Computed values

PBE0 run on K2NbO4H (Cm) finished: average volume per atom = 14 Å3/atom
r2SCAN+rVV10 run on SrGeP2Se6 (P2_1) finished: average volume per atom = 26 Å3/atom
r2SCAN+D4 run on ordered Ga0.5Al0.5Te (R3m) finished: average volume per atom = 31 Å3/atom
r2SCAN+rVV10 run on SnRh2Fe3 (P-3m1) finished: average volume per atom = 14 Å3/atom
r²SCAN run on NaGe6As6 (C2/m) finished: average volume per atom = 24 Å3/atom
r²SCAN run on half-Heusler BiPdLa finished: average volume per atom = 28 Å3/atom
r²SCAN run on AuSrGe (P-6m2) finished: average volume per atom = 25 Å3/atom
GGA-PBEsol run on ZrPbS3 (Pnma) finished: average volume per atom = 23 Å3/atom [experimental value: volume 23.63 Å³/atom (diffraction)]
r2SCAN+rVV10 run on Cu3RbCl4 (I222) finished: average volume per atom = 24 Å3/atom
r²SCAN run on SeO2 (P212121) finished: average volume per atom = 15 Å3/atom [experimental value: SeO2 (P42/mbc): volume 14.58 Å³/atom (139 K, diffraction)]
r²SCAN run on ZrP2 (Pnma) finished: average volume per atom = 17 Å3/atom [experimental value: volume 16.69 Å³/atom (diffraction)]
DFT-LDA run on LiTaMoO6 (P31c) finished: average volume per atom = 10 Å3/atom
r²SCAN run on Rh2SrO4 (Pmmn) finished: average volume per atom = 13 Å3/atom
r²SCAN run on NbCsN2 (Fd-3m) finished: average volume per atom = 22 Å3/atom
rev-vdW-DF2 run on wolframite-type MgWO4 (P2/c) finished: average volume per atom = 11 Å3/atom [experimental value: volume 11.00 Å³/atom (diffraction)]
r2SCAN+rVV10 run on GaSrH5 (R-3c) finished: average volume per atom = 11 Å3/atom
r2SCAN+rVV10 run on CaBa3OCl6 (P6_3mc) finished: average volume per atom = 28 Å3/atom
r²SCAN run on FeLaGe3 (I4mm) finished: average volume per atom = 19 Å3/atom [experimental value: volume 19.01 Å³/atom (295 K, diffraction)]
r²SCAN run on HfCdO3 (R3c) finished: average volume per atom = 13 Å3/atom
r²SCAN run on InCsF4 (P4/mbm) finished: average volume per atom = 19 Å3/atom
r²SCAN run on Tl5Se4 (P-3m1) finished: average volume per atom = 29 Å3/atom
r2SCAN+rVV10 run on TlRbCl2 (P4/mmm) finished: average volume per atom = 28 Å3/atom
r²SCAN run on K2Se3 (Cmc21) finished: average volume per atom = 31 Å3/atom [experimental value: volume 30.89 Å³/atom (diffraction)]
r²SCAN run on B1 ZrC finished: average volume per atom = 13 Å3/atom [experimental value: volume 12.98 Å³/atom (298 K, diffraction)]
r2SCAN+rVV10 run on CaLiBS3 (P-62c) finished: average volume per atom = 22 Å3/atom
HSE run on LiMg2Ta3O10 (Amm2) finished: average volume per atom = 12 Å3/atom
HSE run on LaPS (Pnma) finished: average volume per atom = 23 Å3/atom
r²SCAN run on MgSiF6 (R-3) finished: average volume per atom = 11 Å3/atom
optB86b-vdW run on beta-GaO(OH) (Pmn21) finished: average volume per atom = 8 Å3/atom [experimental value: GaO(OH) (Pnma): volume 8.21 Å³/atom (303 K, diffraction)]
r2SCAN+rVV10 run on YSc2Se3Cl3 (Pmmn) finished: average volume per atom = 26 Å3/atom
r²SCAN run on Os6B7H (P6_3/mmc) finished: average volume per atom = 9 Å3/atom
r²SCAN run on AuCaP (P6_3/mmc) finished: average volume per atom = 21 Å3/atom [experimental value: volume 20.47 Å³/atom (diffraction)]